| Crystal | Space group | Case | experiment | Functional | Remark | Result |
|---|---|---|---|---|---|---|
| ordered W0.5Mo0.5Se2 | P-3m1, #164 | Se_{Mo} (q = 0), vs. pure elements, 36 atoms/cell | - | PET-OMat-S+D3(BJ) (machine-learned potential) | - | E_f 4.50 eV |
| SnSiO4 | P2 | N substituting for O (site 5 of 6), 8.33% N | - | DFT (PBEsol) | - | ⟨dNN⟩ at the dopant site 1.767 angstrom |
| CdMg2O3 | I-4m2 | Cu substituting for Mg, 25% Cu | - | r2SCAN+D3(BJ) | - | net spin magnetisation per cell 1 Bohr magnetons; maximum spin magnetic moment on a single atom 0.659 Bohr magnetons |
| cadmoselite (cadmium selenide) | - | - | volume = 28.05 Å³/atom (diffraction) | PET-MAD-S 1.6+D3(BJ) (machine-learned potential) | - | average volume per atom 28.3 A^3/atom |
| 2H-SnS2 | P-3m1 | - | - | DFT (LDA) | - | electron effective mass m* 0.35 m₀ |
| Nb3Mo3Al2C4 | P-3m1, #164 | - | - | rSCAN | - | N(E) within ~0.4 eV of EF 0.469 states/eV per atom |
| NbIrSi | Pnma | (100) surface, 12.8 Å film | - | PW91 | doubtful: it includes the strain energy of another functional's geometry | surface energy per unit area 3.11 J/m^2 |
| ordered Cd0.5Hg0.5S0.5Se0.5 | P3m1, #156 | - | - | hybrid DFT (HSE06) | - | calculated band gap Eg 0.88 eV |
| ordered Zn0.5Hg0.5S0.5Te0.5 | P3m1, #156 | (11-20) surface plane, film thickness 6.5 Å | - | PET-OMat-S (machine-learned potential) | - | surface energy per unit area 0.16 J/m^2 |
| Na2ZnHfO4 | C2/m, #12 | La_{Hf}, 25% La doping | - | r2SCAN+rVV10 | doubtful | net spin magnetisation per cell 1 Bohr magnetons |
| CoNiSi2 | Pmc21, #26 | (010) surface plane, film thickness 17.3 Å | - | DFT (PBEsol) | - | mean distance to the closest neighbouring atom 2.242 angstrom; vertical distance between the film's topmost and bottommost nuclei 16.31 angstrom; minimum distance between any two atoms 2.190 angstrom |
| RhSn | P213, #198 | - | - | DFT (PBEsol) | doubtful | N(E) within ~0.2 eV of EF 0.238 states/eV per atom |
| LiAlO2 | P41212 | (001) surface, 4.7 Å film | - | WC | - | electron affinity χ 2.56 eV |
| Sn3In | Pm-3m | neutral C interstitial, 32-atom cell, In-rich | - | PET-OMAD-S (machine-learned potential) | - | E_f 3.10 eV |
| CdInAlO4 | Cm | neutral Cd vacancy, under -1.6% of biaxial strain in the (11-20) plane (on the ordered crystal's own axes), 28-atom cell, from the pure elements | - | MACE-MPA-0 (machine-learned potential) | - | E_f 3.88 eV |
| TiSnSe4 | P3m1, #156 | Sn_{i} (q = 0), 24 atoms/cell | - | PBE+D3(BJ) | doubtful | net spin magnetisation per cell 0.081 Bohr magnetons |